Computed values

Q: What does LDA give for ordered Ga0.25Al0.75N (P3m1, #156)?
A: The a-axis lattice constant is 3.098 Å and the lattice parameter c is 9.983 Å.

Q: What does PBEsol give for oxygen incorporated on the bromine sublattice (OBr) in ordered KBr0.75Cl0.25 (Im-3m, #229) (1 in 12)?
A: The a-axis lattice constant is 7.726 Å, the ⟨d⟩ from the doped site to its 8 NNs is 3.214 Å and the atomic volume change ΔΩ/Ω0 is -2.042 %.

Task: estimate the PBE+D3(BJ) result for MoTiS2Se2 (P3m1, #156).
Answer: a-axis lattice constant 3.287 Å and lattice parameter c 24.35 Å

Task: estimate the PBEsol result for ordered SnSe0.5Te0.5 (R-3m, #166).
Answer: a-axis lattice constant 4.331 Å and lattice parameter c 21.13 Å

Q: What does PBE give for Al2Ga3ScN6 (Cm, #8)?
A: The a-axis lattice constant is 11.80 Å, the b-axis lattice constant is 3.235 Å and the lattice parameter c is 7.682 Å.

Q: What does PBE give for rock-salt lanthanum monoselenide?
A: The a-axis lattice constant is 6.104 Å, the theoretical density is 6.365 g/cm³, the nearest-neighbor distance averaged over all atoms is 3.052 Å and the minimum nearest-neighbour distance is 3.052 Å.
In experiments on it, a = 6.044 Å (diffraction).

Q: What does PBEsol give for tungsten incorporated on the titanium sublattice (WTi) in rock-salt titanium carbide (Fm-3m, #225) (1 in 16)?
A: The a-axis lattice constant is 4.294 Å, the ⟨d⟩ from the doped site to its 6 NNs is 2.140 Å and the atomic volume change ΔΩ/Ω0 is 0.039 %.

Q: What does PBE+D3(BJ) give for tantalum incorporated on the niobium sublattice (TaNb) (3-fold site) in Nb2O3Se (P3m1, #156) (under -3% of biaxial strain in the (0001) plane (on the ordered crystal's own axes), 12.5% Ta)?
A: The a-axis lattice constant is 2.973 Å.

Q: What does r2SCAN give for Zn substituting for Ga (3-fold site) in Ga3Al3N3As2P (P31m) (1 in 9)?
A: The a-axis lattice constant is 6.132 Å, the lattice parameter c is 5.935 Å, the ⟨d⟩ from the doped site to its 3 NNs is 2.250 Å and the atomic volume change ΔΩ/Ω0 is -0.533 %.

Q: What does r2SCAN give for CrB-type NiZr?
A: The a-axis lattice constant is 3.270 Å, the b-axis lattice constant is 10.00 Å, the lattice parameter c is 4.044 Å, the theoretical density is 7.528 g/cm³, the nearest-neighbor distance averaged over all atoms is 2.638 Å and the minimum nearest-neighbour distance is 2.618 Å.
Experiment gives it a = 3.268, b = 9.937, c = 4.101 Å (diffraction, on the paper's own axes).

Task: estimate the PBE result for germanium incorporated on the silicon sublattice (GeSi) (site 1 of 2) in ZrHfSi2O8 (I-4m2, #119) (1 in 6).
Answer: a-axis lattice constant 6.666 Å, lattice parameter c 6.067 Å, ⟨d⟩ from the doped site to its 4 NNs 1.745 Å and atomic volume change ΔΩ/Ω0 1.346 %

Q: What does PBEsol give for Bi substituting for Ge in Ge3N4 (I-43d) (16.7% Bi)?
A: The a-axis lattice constant is 7.041 Å, the ⟨d⟩ from the doped site to its 4 NNs is 2.131 Å and the atomic volume change ΔΩ/Ω0 is 9.191 %.